First-principles data

PdAuAg₆ (space group P4/mmm), -2.4% biaxial strain parallel to (001); EAM (force field); V/N 16.4 Å^3/atom
CdMg2SeTe2 (space group P3m1); PET-MAD-S 1.6 (machine-learned potential); V/N 31.6 Å^3/atom
HfNbSi₂C₄ (space group P3m1), [0001] axis strained uniaxially by +1.5%; optB88-vdW; V/N 13.1 Å^3/atom
TiO2 (space group P42/nmc), at 4 GPa; GFN1-xTB (tight binding) (remark: doubtful: it relaxed to a cell whose proportions differ from the given one's by over 8%); V/N 9.2 Å^3/atom [experiment: TiO2 (P42/mnm) at ambient pressure: volume = 10.40 Å³/atom (diffraction)]
In₆Se₇ (space group P2₁/m), +1.6% biaxial strain parallel to (001); PET-OMAD-S (machine-learned potential); V/N 25.7 Å^3/atom [experiment: unstrained In6Se7 (P21): volume = 25.55 Å³/atom (diffraction)]
NaMgBO₃ (space group C2/c), [100] axis strained uniaxially by +0.5%; DFT (PBEsol); V/N 10.1 Å^3/atom [experiment: unstrained NaMgBO3 (C2/c): volume = 10.02 Å³/atom (295 K, diffraction)]
TaMo (space group Cmmm); DFT (r2SCAN); V/N 16.7 Å^3/atom
NaAg₃I₄ (space group P4̄3m); PET-OMat-S (machine-learned potential); V/N 38.5 Å^3/atom
Cd₃SeTe₂ (space group I4̄m2); r2SCAN+rVV10+SOC; V/N 32.4 Å^3/atom
CsAu₃Se₂ (space group P3̄m1), -0.75% biaxial strain parallel to (101̄0); DFT (PBEsol); V/N 29.4 Å^3/atom [experiment: unstrained CsAu3Se2 (P-3m1): volume = 29.64 Å³/atom (diffraction)]
Ti₄InAlO₂ (space group P6̄m2), +0.8% biaxial strain parallel to (101̄0); DFT (PBE); V/N 13.9 Å^3/atom
ordered Sn₀.₅Ge₀.₅O₂ (space group P321); DFT (PBEsol); V/N 20.4 Å^3/atom
half-Heusler MgCuSb, -1.5% biaxial strain parallel to (001); DFT (PBE); V/N 20.0 Å^3/atom [experiment: unstrained MgCuSb (F-43m): volume = 19.55 Å³/atom (diffraction)]
tristrontium tellurate (space group R3̄); CHGNet 0.3.0 (machine-learned potential); V/N 15.5 Å^3/atom [experiment: Sr3TeO6 (P-1): volume = 14.36 Å³/atom (296 K, diffraction)]
HfVN₂ (space group P3m1); DFT (PBE); V/N 10.3 Å^3/atom
ordered Ge₀.₇₅Si₀.₂₅O₂ (space group C2/m), [001] axis strained uniaxially by +1%; LAK; V/N 9.1 Å^3/atom
ordered Ge₀.₂₅Si₀.₇₅ (space group P6̄m2), +0.75% biaxial strain parallel to (112̄0); DFT (PBEsol); V/N 21.0 Å^3/atom
Cd2HgS2Se (space group P3m1), -0.8% biaxial strain in the (0001) plane; optB86b-vdW; V/N 26.7 Å^3/atom
InTlTe (space group Pnma); DFT (PBEsol); V/N 29.4 Å^3/atom
TaNb₃C₂N₂ (space group C2/m), +3% biaxial strain parallel to (100); SevenNet-0 (machine-learned potential); V/N 11.5 Å^3/atom
Hf₄CN₃ (space group Pmmm), [001] axis strained uniaxially by +2.4%; DFT (PBE); V/N 12.0 Å^3/atom
Ba2SbI (space group P4/mmm), +0.8% biaxial strain in the (001) plane; revPBE+D3(BJ); V/N 44.3 Å^3/atom
vacancy-ordered double perovskite Rb2SeBr6 (space group Fm-3m); DFT (PBEsol); V/N 31.9 Å^3/atom
Ta₂MoC₃ (space group I4/mmm), [100] axis strained uniaxially by -1%; DFT (PBE); V/N 10.9 Å^3/atom